chalcopyrite CdGeAs2 [I-42d]; PBEsol (remark: without LO-TO splitting); maximum zone-center phonon frequency (no LO-TO splitting): 258 cm^-1; vs experimental value: highest zone-centre phonon 274 cm⁻¹ (at room temperature, by Raman scattering, on a slice of an ingot)
tetragonal Zr2Ag [I4/mmm]; r2SCAN (remark: without LO-TO splitting); maximum zone-center phonon frequency (no LO-TO splitting): 206 cm^-1
AlAs, +1.6% strain along the [001] axis, no transverse cell relaxation; PBEsol (remark: without LO-TO splitting); maximum zone-center phonon frequency (no LO-TO splitting): 348 cm^-1; vs experimental value: unstrained AlAs (zinc blende, F-43m): highest zone-centre phonon 363 cm⁻¹ (Raman)
trigonal LuYO3 [P3m1], cell parameters taken from LaYO3; PET-OMAD-S (machine-learned potential) (remark: without LO-TO splitting); maximum zone-center phonon frequency (no LO-TO splitting): 473 cm^-1
orthorhombic BaSi [Cmcm]; PBEsol (remark: without LO-TO splitting); maximum zone-center phonon frequency (no LO-TO splitting): 348 cm^-1
Mg2Ni3B [R-3m]; PBEsol (remark: without LO-TO splitting); maximum zone-center phonon frequency (no LO-TO splitting): 420 cm^-1
trigonal SrMg2N2 [P-3m1]; CHGNet 0.3.0+D3(BJ) (machine-learned potential) (remark: without LO-TO splitting); maximum zone-center phonon frequency (no LO-TO splitting): 465 cm^-1
MgZn2S2Se [I-4m2]; PET-OMat-S (machine-learned potential) (remark: without LO-TO splitting); maximum zone-center phonon frequency (no LO-TO splitting): 350 cm^-1
BN [F-43m], -1.2% uniaxial strain along [110]; PBEsol (remark: without LO-TO splitting); maximum zone-center phonon frequency (no LO-TO splitting): 1080 cm^-1; vs experimental value: unstrained BN (zinc blende (cubic), F-43m): highest zone-centre phonon 1056 cm⁻¹ (Raman scattering)
trigonal Ru2Pt [P-3m1]; PBEsol (remark: without LO-TO splitting); maximum zone-center phonon frequency (no LO-TO splitting): 265 cm^-1
LuNi2 Laves phase [Fd-3m]; PET-OMAD-S (machine-learned potential) (remark: without LO-TO splitting); maximum zone-center phonon frequency (no LO-TO splitting): 290 cm^-1
trigonal HfNbC2 [P-3m1]; SevenNet-l3i5 (machine-learned potential) (remark: without LO-TO splitting); maximum zone-center phonon frequency (no LO-TO splitting): 631 cm^-1
cubic Ti3AlB [Pm-3m]; PBEsol (remark: without LO-TO splitting); maximum zone-center phonon frequency (no LO-TO splitting): 722 cm^-1
Pb2CdTe3 [P-3m1]; PET-OMAD-S (machine-learned potential) (remark: without LO-TO splitting); maximum zone-center phonon frequency (no LO-TO splitting): 115 cm^-1
tetragonal RuCoSi2 [P4/mmm]; PBEsol (remark: without LO-TO splitting); maximum zone-center phonon frequency (no LO-TO splitting): 468 cm^-1
trigonal TiSiC2 [P3m1], -1% strain applied along the [0001] axis; PBEsol (remark: without LO-TO splitting); maximum zone-center phonon frequency (no LO-TO splitting): 721 cm^-1